Calculated properties

According to PET-OMAD-S (machine-learned potential), tetragonal TaAl3 [P4/mmm] has a bulk elastic modulus of 107 GPa.
According to DFT (PBEsol), Pb3Se2Te [P-3m1] has a bulk elastic modulus of 50 GPa.
At the DFT (PBEsol) level, cubic TaWNbRu [F-43m] shows a bulk elastic modulus of 263 GPa.
According to DFT (PBEsol), half-Heusler TiPdGe has a bulk elastic modulus of 150 GPa.
According to DFT (PBEsol), rock-salt SrO [Fm-3m] has a bulk elastic modulus of 94 GPa. In the lab, it shows a bulk modulus of 91 GPa (powder, high-pressure X-ray diffraction).
At the DFT (PBEsol) level, TaCo2Ag [P4/mmm] shows a bulk elastic modulus of 232 GPa.
At the AM05 level, zincblende CdS shows a bulk elastic modulus of 58 GPa. In experiments on CdS (wurtzite, P63mc), the bulk modulus is 62.7 GPa.
At the DFT (PBEsol) level, MgO (at 1.5 gigapascals) shows a bulk elastic modulus of 164 GPa. When MgO (Fm-3m) at ambient pressure is measured, the bulk modulus is 162.8 GPa (298 K, isothermal).
According to DFT (PBEsol), tetragonal Sc2GaN3 [I4/mmm] has a bulk elastic modulus of 210 GPa.
According to DFT (PBEsol), trigonal ordered Sn0.25Si0.75 [P3m1] has a bulk elastic modulus of 74 GPa.
According to r2SCAN meta-GGA, tetragonal TaCo2Al [P4/mmm] has a bulk elastic modulus of 219 GPa.
At the PET-MAD-S 1.6 (machine-learned potential) level, cubic Ca4SO3 [Pm-3m] shows a bulk elastic modulus of 89 GPa.
At the DFT (PBEsol) level, rhombohedral ordered Sc0.5Al0.5N [R-3m] (biaxial ε_∥ = -1.6%, (0001) plane) shows a bulk elastic modulus of 259 GPa.
According to DFT (PBEsol), α-Mg has a bulk elastic modulus of 38 GPa. Measurements on it find a bulk modulus of 35.6 GPa (polycrystal).
At the PET-OMAD-S (machine-learned potential) level, tetragonal ordered Ta0.75Nb0.25C [I4/mmm] shows a bulk elastic modulus of 299 GPa.
According to PET-OMAD-S (machine-learned potential), tetragonal WCu [P4/nmm] has a bulk elastic modulus of 215 GPa.
At the DFT (PBEsol) level, cubic TaW3 [Fm-3m] shows a bulk elastic modulus of 297 GPa.
At the r2SCAN meta-GGA level, tetragonal Ti2NbC2N [I4mm] shows a bulk elastic modulus of 288 GPa.
At the r2SCAN meta-GGA level, fluorite-type LuH2 [Fm-3m] shows a bulk elastic modulus of 97 GPa.
At the DFT (PBEsol) level, hexagonal MoAl5 [P6322] shows a bulk elastic modulus of 127 GPa.
At the DFT (PBE) level, tetragonal MoSiAs [P4/nmm] shows a bulk elastic modulus of 160 GPa.
At the PET-OMAD-S (machine-learned potential) level, cubic LiPtAl2 [Fm-3m] shows a bulk elastic modulus of 121 GPa.
According to DFT (PBEsol), w-BN [P63mc] has a bulk elastic modulus of 387 GPa. Experimentally, it has a bulk modulus of 400 GPa (wurtzite, 300 K).
According to DFT (PBEsol), cubic La3YAs4 [Pm-3m] has a bulk elastic modulus of 73 GPa.